DFT results

| Formula | Space group | Theory | Result | experiment |
|---|---|---|---|---|
| Fe2GaO4 | C2/c | r2SCAN+U | maximum spin moment within an atomic sphere 3.99 μ_B; energy difference E_non-AM − EAM between the most stable non-altermagnetic and altermagnetic orders -10 meV per magnetic atom | - |
| BaCuZnF7 | P2_1/c | DFT (r2SCAN) | maximum spin moment within an atomic sphere 1.20 μ_B; energy difference E_non-AM − EAM between the most stable non-altermagnetic and altermagnetic orders -2.2 meV per magnetic atom | - |
| Ti8TaNb6 | R-3 | DFT (r2SCAN) | maximum spin moment within an atomic sphere 0.38 μ_B | - |
| monoclinic wolframite-type cupric tungstate | - | DFT (r2SCAN) | maximum spin moment within an atomic sphere 0.68 μ_B | CuWO4 (P-1): ordered moment = 0.67 μB (for Cu) |
| BaPtCm2O5 | P4/mbm | DFT (r2SCAN) | maximum spin moment within an atomic sphere 6.31 μ_B; energy difference E_non-AM − EAM between the most stable non-altermagnetic and altermagnetic orders -0.4 meV per magnetic atom | - |
| La12GeSi5 | Immm | DFT (r2SCAN) | maximum spin moment within an atomic sphere 0.15 μ_B | - |
| Y2Co3ZnGe4 | P-4m2 | DFT (r2SCAN) | maximum spin moment within an atomic sphere 1.57 μ_B | - |
| Y2ScZn2 | P4/mbm | DFT (r2SCAN) | maximum spin moment within an atomic sphere 0.26 μ_B | - |
| V12Ga3Sb | Pmmm | DFT (r2SCAN) | maximum spin moment within an atomic sphere 1.01 μ_B | - |
| Sc4NbCo5 | P4/mmm | DFT (r2SCAN) | maximum spin moment within an atomic sphere 1.46 μ_B | - |
| YbRh2 | Fd-3m | DFT (r2SCAN) | maximum spin moment within an atomic sphere 0.45 μ_B | - |
| AgFeOSe | P4/nmm | DFT (r2SCAN) | maximum spin moment within an atomic sphere 3.59 μ_B | - |